Computed values

DFT (PBEsol) predicts that MgIn₂SeSTe₂ (No. 1) has a volume of 30.6 Å³ per atom.

Experimentally, VCoSi (Pnma) has a volume of 12.23 Å³/atom (293 K, diffraction). PET-OMat-S (machine-learned potential) gives VCoSi (No. 62) a volume of 12.1 Å³ per atom.

DFT (r2SCAN) predicts that Ta₅W₃ (No. 155) has a volume of 17.6 Å³ per atom.

MACE-MPA-0 (machine-learned potential) gives Sc8Co6GaGe (I4/mmm) a volume of 16.1 Å³ per atom.

DFT (PBEsol) gives AlIn5Ga6O18 (P1) a volume of 15.3 Å³ per atom.

DFT (PBEsol) gives MnFe₂Co₃ (No. 123) a volume of 11.1 Å³ per atom.

DFT (r2SCAN) predicts that AgBi₂O₃F (No. 11) has a volume of 16.5 Å³ per atom.

r2SCAN+rVV10 predicts that Ti2Rh4Ni2B (I4/mmm) has a volume of 12.5 Å³ per atom.

SevenNet-l3i5 (machine-learned potential) predicts that SmZn₂Al₂ (No. 139) (remark: not the ground state) has a volume of 19.0 Å³ per atom.

hybrid DFT (HSE06) gives Ta3Nb2Te4 (Cm) a volume of 21.4 Å³ per atom.

PET-OMat-S (machine-learned potential) predicts that FeCo4 (I4/m) has a volume of 11.2 Å³ per atom.

hybrid DFT (HSE06) gives IrAlF6 (R-3) a volume of 11.8 Å³ per atom.

DFT (r2SCAN) predicts that ZrTiNi2Si2 (Amm2) has a volume of 14.7 Å³ per atom.

DFT (r2SCAN) gives Cd2Hg2Te3S (P1) a volume of 32.8 Å³ per atom.

DFT (r2SCAN) predicts that ordered BeGe₀.₅Si₀.₅P₂ (No. 82) has a volume of 17.1 Å³ per atom.

DFT (PBEsol) predicts that NaMg2AlSe4 (I-42m) has a volume of 26.1 Å³ per atom.